DFT results

r2SCAN predicts that A15 Cr3Si (+3% (001) biaxial strain) (remark: doubtful) has a strain energy of 33.79 meV per atom. MACE-MPA-0 (machine-learned potential) predicts that Au3TaTe4 [#111] (+2% (001) biaxial strain) has a V/N of 32.2 Å3/atom. r2SCAN predicts that PdRu5Ge3 [Amm2] has a V/N of 14.5 Å3/atom. vdW-DF gives C8H10N14O4 [#2] (-2% (001) biaxial strain) a computed Eg of 2.07 eV. r2SCANh predicts that MgLu2SiSe6 [R-3] has a computed minimum direct energy gap of 1.520 eV. optB88-vdW gives ordered Cd0.25Zn0.75Se [#121] an incompressibility of 56 GPa. GAM gives CsCuBr2I [I4/mmm] a computed minimum direct energy gap of 0.366 eV. PBEsol predicts that Ni3AgSn2Sb [Cm] (at 16 GPa) has a V/N of 15.2 Å3/atom. LDA gives Mg2ZnAl2 [P2/m] (remark: doubtful) a mean density of states in a window of roughly ±0.2 eV centred on EF of 0.386 states/eV per atom. mBEEF gives Pb3Ti2 [#43] a mean density of states in a window of roughly ±0.2 eV centred on EF of 0.772 states/eV per atom. Experimentally, unstrained Bi2O6W (Pca21) has a volume of 13.53 Å³/atom (296 K, diffraction). r2SCAN predicts that Bi2O6W [#41] (+1% (100) biaxial strain) has a V/N of 14.2 Å3/atom. MACE-MPA-0 (machine-learned potential) gives Pd4Ta [#87] an elastic stiffness coefficient c44 of 102.6 GPa, an isotropic Poisson ratio (VRH) of 0.340, a longitudinal sound speed in the polycrystalline material of 4.671 km s⁻¹, an aggregate shear-wave velocity VS of 2.301 km s⁻¹ and an elastic Debye temperature θD of 308.0 K. r2SCAN predicts that Cd5Se7Zn2 [#160] (+0.5% (0001) biaxial strain) has a V/N of 27.2 Å3/atom. Experiment gives InN (F-43m) a highest zone-centre phonon of 457 cm⁻¹ (film, Raman scattering). PBEsol gives rock salt InN (remark: without LO-TO splitting) a maximum zone-center phonon frequency (no LO-TO splitting) of 278 cm⁻¹. B1WC predicts that Bi2FeO6Sr [#146] (+3% strain along [0001], no Poisson relaxation) has a net spin moment of 0.40 μB/atom. r2SCAN gives CaSeO4 [I41/a] (on the lattice of CaMoO4) (remark: doubtful) a harmonic mean of the directional hole effective masses of 6.368 m_e. PBEsol gives Ag5Au5Pt2 [#47] (+1% uniaxial deformation along [010]) a mean density of states in a window of roughly ±0.4 eV centred on EF of 0.381 states/eV per atom, a strain energy of 0.471 meV per atom and a uniaxial stress σ (positive in tension) of 0.902 GPa. SCAN predicts that SbTe [#225] (cell parameters taken from AsTe) has a mean density of states in a window of roughly ±0.2 eV centred on EF of 0.457 states/eV per atom and a mean magnitude of the group velocity on the Fermi surface of 16.82 10⁵ m/s. HSE06 predicts that Ni2Pd2Pt3 [#107] (cell parameters taken from Co2Pt3Ni2) has a net spin moment of 0.53 μB/atom. r2SCAN gives Mn5Ni [#189] a mean density of states in a window of roughly ±0.2 eV centred on EF of 1.244 states/eV per atom, a Voigt–Reuss–Hill shear modulus of 110.1 GPa, an aggregate Young's modulus Y (VRH) of 294.6 GPa, an elastic stiffness coefficient c11 of 434.9 GPa, an elastic stiffness coefficient c12 of 279.1 GPa and an elastic stiffness coefficient c13 of 184.6 GPa. Experiment gives SbSn (Fm-3m) a volume of 28.79 Å³/atom (diffraction). PBEsol predicts that rock salt SbSn has a V/N of 28.2 Å3/atom. As measured, Se (P3121) has a volume of 26.10 Å³/atom (diffraction). rev-vdW-DF2 gives trigonal Se [#152] (remark: doubtful: it relaxed to a cell whose proportions differ from the given one's by over 8%) a V/N of 25.2 Å3/atom. HSE06 predicts that SrCoF6 [R-3m] (remark: doubtful: the cell isn't fully relaxed) has a V/N of 12.9 Å3/atom. r2SCAN gives Co2Mo3NiSi3 [#156] (+2% strain along [1-100], no Poisson relaxation) a mean density of states in a window of roughly ±0.2 eV centred on EF of 0.529 states/eV per atom, a strain energy of 4.213 meV per atom and a uniaxial stress σ (positive in tension) of 4.742 GPa.